Computed values

Crystal & Symmetry & System & measured & Method & Remark & ω$_{max}$(Γ) [cm-1] \\
\hline
gold indium sulfide (AuInS$_{2}$) & P$\bar{4}$m2 & - & - & SOGGA & without LO-TO splitting & 292 \\
Cu2CdI4 & P-42m & - & - & GFN1-xTB (tight binding) & without LO-TO splitting & 185 \\
BrOP & P4/nmm & - & - & HSE06+D3(BJ) & without LO-TO splitting & 584 \\
LiNO2 & Imm2, orthorhombic & - & - & DFT-PBEsol & without LO-TO splitting & 1359 \\
cadmium nitride (Cd$_{3}$N$_{2}$) & P$\bar{3}$m1 & - & - & DFT-PBEsol & without LO-TO splitting & 326 \\
titanium indium oxide (Ti$_{2}$InO) & P6$_{3}$/mmc & - & - & DFT-PBEsol & without LO-TO splitting & 485 \\
HLiLu$_{2}$O$_{3}$ & Immm & at the lattice parameters of LiLa$_{2}$O$_{3}$H & - & MACE-MPA-0 (machine-learned potential) & without LO-TO splitting & 1351 \\
intermetallic FeIr$_{4}$ & R$\bar{3}$m & - & - & DFT-r2SCAN & without LO-TO splitting & 281 \\
intermetallic BaScZn$_{4}$ & Pmmm & - & - & DFT-HSE06 & without LO-TO splitting & 206 \\
intermetallic Ir$_{3}$In & Pm$\bar{3}$m & - & - & SG4 & without LO-TO splitting & 208 \\
B2 CoSi & - & -0.5% axial strain in the [001] direction & unstrained CoSi (P213): highest zone-centre phonon = 420 cm⁻¹ (single crystal, infrared reflectivity) & HSE12s & without LO-TO splitting & 276 \\
Ge$_{4}$Si$_{7}$Sn & P3m1 & - & - & DFT-PBEsol & without LO-TO splitting & 466 \\
Pb4SnSe2Te3 & R3m & -4.5% biaxial strain in the (0001) plane, other dimensions held & - & DFT-PBEsol & without LO-TO splitting & 160 \\
LaSn & Cmcm & - & - & DFT-PBEsol & without LO-TO splitting & 148 \\
Sc3As2S & Immm & - & - & DFT-HSE06 & without LO-TO splitting & 281 \\
sodium gold hydride (Na$_{2}$AuH$_{5}$) & I4mm & - & - & DFT-PBEsol & without LO-TO splitting & 2012 \\